Calculated properties

| Compound | Symmetry | System | experimental value | Functional | Remark | Result |
|---|---|---|---|---|---|---|
| hexagonal WO<sub>3</sub> | P6/mmm, hexagonal | - | WO3 (P6/mmm): band gap 2.81 eV (nanostructure, UV-vis diffuse reflectance) | CAM-B3LYP | - | calculated widest gap near the Fermi level 4.667 eV; calculated gap between filled and empty levels 4.667 eV |
| BaHfAu<sub>2</sub>Ga<sub>2</sub> | P-6m2, hexagonal | (11-20)-oriented surface, 8.9 Å thin film | - | HISS+SOC | doubtful: it includes the strain energy of another functional's geometry | surface energy 1.3 J/m² |
| Al<sub>2</sub>S<sub>2</sub>ClBr | Cm, monoclinic | Va<sub>Br</sub><sup>×</sup> center, supercell size: 36 atoms | - | HSE06+D3 | - | calculated widest gap near the Fermi level 2.231 eV; calculated gap between filled and empty levels 2.231 eV; net spin moment of the cell 1 μB; largest spin moment on one atom 0.238 μB |
| Ta<sub>4</sub>CoNiAl<sub>6</sub> | P2/m, monoclinic | - | - | MACE-MPA-0 (machine-learned potential) | - | energy of mixing from Ta2NiAl3 and Ta2CoAl3 in the R-3m structure 0.874 meV/atom |
| InSiTe3 | P-31m | sheet, 2 layers | - | PBEsol+D3(BJ) | - | ionization potential 5.0 eV |
| LiNbTe<sub>2</sub> | P6<sub>3</sub>/mmc, hexagonal | Zr<sub>Nb</sub> center, 1 out of 8 | - | r2SCAN+D3(BJ)-ATM | - | substitution energy -1.3 eV |
| BaIrPdIn2 | Cmme | Cd substituting for In (5-fold site), 1 in 12 | - | DFT-HSE06 | - | density of states within about 0.4 eV of the Fermi level 0.432 states/eV per atom |
| SrCaSiO<sub>4</sub> | P2<sub>1</sub>/m, monoclinic | Sb<sub>Si</sub> center, 1 out of 4 | - | DFT-r2SCAN | - | net spin moment of the cell 1 μB; largest spin moment on one atom 0.233 μB |
| ordered AgSe<sub>0.5</sub>S<sub>1.5</sub> | Cc, monoclinic | - | - | DFT-HSE06 | - | mean distance from Se to its 3 nearest neighbours 2.189 Å |
| InGaN2 | - | (100) film, about 8 Å thick ({11-20} on the underlying hexagonal axes), with Sc for the outermost In | - | HISS | - | calculated band gap 2.9 eV |
| RbMgCrF<sub>6</sub> | P312, trigonal | (11-20)-oriented surface, 7.8 Å thin film | - | PBEsol+U | doubtful: it includes the strain energy of another functional's geometry | surface energy 0.8 J/m² |
| Po | R-3m | (10-11) surface, 13.1 Å film | bulk Po (β, simple rhombohedral, R-3m): band gap 0 eV (metallic, no gap) | DFT-r2SCAN | - | calculated band gap 0.0 eV |
| La<sub>5</sub>YIn<sub>6</sub> | C2/m, monoclinic | - | - | HSE12s | - | density of states within about 0.4 eV of the Fermi level 0.504 states/eV per atom |
| cubic perovskite BaNbO3 | Pm-3m | - | - | PBEsol+DMFT | - | largest lasting moment of a d shell in the paramagnet 0.207 μB; largest instantaneous moment of a d shell 1.488 μB |
| MgC<sub>2</sub> | P4<sub>2</sub>/mnm, tetragonal | Bi<sub>Mg</sub> center, 1 out of 16 | - | DFT-r2SCAN | - | substitution energy 5.3 eV |
| Hf<sub>2</sub>Ge | I4/mcm, tetragonal | (101)-oriented surface, 6.1 Å thin film | - | DFT-PBEsol | - | surface energy 2.2 J/m² |